Calculated properties

As measured, CaClF (P4/nmm) has a volume of 17.23 Å³/atom (diffraction). PBE gives CaClF (Pnma) a volume per atom of 26 Å³ per atom.
r²SCAN gives tetragonal Rb2BeCo2O4 (rubidium beryllium cobalt oxide) (P4_2/nnm) a volume per atom of 15 Å³ per atom.
r2SCAN+D4 gives triclinic Si2H5Cl3 (P-1) a volume per atom of 18 Å³ per atom.
r2SCAN+rVV10 predicts that tetragonal Cs4TeBrCl (I4mm) has a volume per atom of 46 Å³ per atom.
r2SCAN+U predicts that cubic Rb2MnBr6 (rubidium manganese bromide) (Fm-3m) has a volume per atom of 32 Å³ per atom.
LDA predicts that Eu2Ir2GaSn3 (Cm) has a volume per atom of 21 Å³ per atom.
As measured, B2O3 (P3121) has a volume of 9.05 Å³/atom (diffraction). r²SCAN gives orthorhombic B2O3 (Cmcm) a volume per atom of 10 Å³ per atom.
When Sr2CrO4 (Pna21) is measured, the volume is 14.80 Å³/atom (diffraction). r2SCAN+U+rVV10 gives alpha-Sr2CrO4 a volume per atom of 13 Å³ per atom.
r2SCAN+U gives orthorhombic MoTcO5 (molybdenum technetium oxide) (Pnma) a volume per atom of 15 Å³ per atom.
r2SCAN+rVV10 predicts that Ba3InO3N (R3m) has a volume per atom of 19 Å³ per atom.
In the lab, KLaTiO4 (P4/nmm) shows a volume of 14.20 Å³/atom (298 K, diffraction). PBE gives tetragonal KLaTiO4 (potassium lanthanum titanium oxide) (P4/nmm) a volume per atom of 15 Å³ per atom.
r²SCAN gives Ag2HgSF2 (Cmcm) a volume per atom of 19 Å³ per atom.
r2SCAN+rVV10 predicts that tetragonal K2Nb2O5S (P4mm) has a volume per atom of 16 Å³ per atom.
r2SCAN+rVV10 gives tetragonal KCoCl3 (potassium cobalt chloride) (P4/mmm) a volume per atom of 22 Å³ per atom.
r²SCAN gives orthorhombic Ti3RhPd2Si3 (titanium rhodium palladium silicide) (Amm2) a volume per atom of 15 Å³ per atom.
PBE gives cubic Cs2MnVCl6 (cesium manganese vanadium chloride) (Fm-3m) a volume per atom of 27 Å³ per atom.
r²SCAN predicts that KPt2Si2 (I4/mmm) has a volume per atom of 19 Å³ per atom.
PBE predicts that tetragonal Sr2AlPaO6 (strontium aluminum protactinium oxide) (I4/m) has a volume per atom of 14 Å³ per atom.
r²SCAN predicts that monoclinic Li5Cu3Re8O32 (lithium copper rhenium oxide) (P2/m) has a volume per atom of 13 Å³ per atom.
r2SCAN+U+rVV10 gives monoclinic MgMn3AsCl5 (P2_1/m) a volume per atom of 22 Å³ per atom.
r²SCAN predicts that cubic Li-Pt compound Li11Pt5 (Pm-3m) has a volume per atom of 13 Å³ per atom.
PBEsol gives cubic Li-Pd compound LiPd2 (Fd-3m) a volume per atom of 16 Å³ per atom.
HSE06 predicts that trigonal CsRbGeF6 (P3m1) has a volume per atom of 18 Å³ per atom.
r²SCAN predicts that tetragonal TlTiF4 (thallium titanium fluoride) (P4/mmm) has a volume per atom of 17 Å³ per atom.
Experiment gives Li7Pb2 (P-3m1) a volume of 18.66 Å³/atom (diffraction). PBE predicts that Li7Pb2 (P-3m1) has a volume per atom of 19 Å³ per atom.
r²SCAN gives orthorhombic CoSeS (Pmn2_1) a volume per atom of 16 Å³ per atom.
In experiments on Na3VOS3 (Cmc21), the volume is 21.18 Å³/atom (diffraction). r²SCAN gives Na3VOS3 (Cmc21) a volume per atom of 21 Å³ per atom.
r²SCAN gives tetragonal Rb-Cd-Sn compound Rb2Cd5Sn3 (I4/mmm) a volume per atom of 32 Å³ per atom.
HSE06+D3 predicts that SnP2S6 (R3) has a volume per atom of 21 Å³ per atom.
r2SCAN+rVV10 predicts that tetragonal Th2O3Se (P4/nmm) has a volume per atom of 17 Å³ per atom.
r2SCAN+rVV10 predicts that orthorhombic ordered BaMnSb0.5As1.5 (Imm2) has a volume per atom of 26 Å³ per atom.
r2SCAN+U+rVV10 predicts that monoclinic MnCl3 (manganese chloride) (C2/c) has a volume per atom of 22 Å³ per atom.